Calculated properties

Q: What does PET-MAD-S 1.6 (machine-learned potential) give for ZnSiN2 in R3m?
A: The second-order elastic constant C<sub>44</sub> is 82.27 GPa, the Poisson's ratio (Hill) is 0.275, the polycrystalline longitudinal sound velocity is 8.102 km/s, the polycrystalline shear wave velocity is 4.516 km/s and the Debye temperature Θ<sub>D</sub> from the average sound velocity is 685.0 K.

Task: estimate the SevenNet-0 (machine-learned potential) result for rhombohedral perovskite KNbO<sub>3</sub> (under an applied pressure of 4 GPa) (remark: without LO-TO splitting).
Answer: highest phonon wavenumber at q = 0 (without LO–TO splitting) 565 cm⁻¹
Measurements on KNbO3 (R3m) at ambient pressure find a highest zone-centre phonon of 600 cm⁻¹ (A1(TO) frequency).

Task: estimate the PBEsol result for BaHfZn2 in P4/mmm (+2% uniaxial strain along [110]) (remark: without LO-TO splitting).
Answer: highest phonon wavenumber at q = 0 (without LO–TO splitting) 155 cm⁻¹

Q: What does HSE06+D3(BJ) give for ordered InP<sub>0.5</sub>As<sub>0.5</sub> in #156?
A: The calculated bandgap is 0.91 eV.

Task: estimate the PBE result for a sheet of Mn2P2S3Te3.
Answer: net magnetic moment μ 0.85 μB/atom

Task: estimate the LDA (VWN) result for NiCoSi2 in P4/mmm.
Answer: N(E) within ~0.2 eV of E<sub>F</sub> 0.528 states/eV per atom and average Fermi velocity 4.213 10⁵ m/s

Task: estimate the HSE06@PBE result for ordered Zr<sub>0.75</sub>Hf<sub>0.25</sub>O<sub>2</sub> in #25 (ε = +3% along [001], all other strain components zero).
Answer: calculated smallest direct gap 6.312 eV

Task: estimate the LDA result for S<sub>8</sub>VW<sub>3</sub> in #44 (uniaxial [100] strain of -0.5%).
Answer: N(E) within ~0.4 eV of E<sub>F</sub> 0.232 states/eV per atom, strain-induced change in total energy 0.324 meV per atom and σ (uniaxial, tension positive) -1.255 GPa

Task: estimate the rev-vdW-DF2 result for zinc-blende InSb in F-43m (+2.4% uniaxial strain along [111]).
Answer: strain-induced change in total energy 3.769 meV per atom and σ (uniaxial, tension positive) 1.400 GPa

Task: estimate the PBE result for As<sub>2</sub>Ba<sub>2</sub>Ni<sub>3</sub>P<sub>2</sub> in #72.
Answer: maximum site-projected spin moment 0.000 μB

Task: estimate the LDA result for 2H-Se<sub>2</sub>W (biaxially strained by -2% in the (0001) plane).
Answer: strain-induced change in total energy 12.67 meV per atom and avg. in-plane stress (+ = tension) -5.312 GPa

Q: What does PBEsol give for F<sub>6</sub>Li<sub>2</sub>Pt in #136 (biaxially strained by +3% in the (001) plane)?
A: The (001) out-of-plane strain is -1.633 %.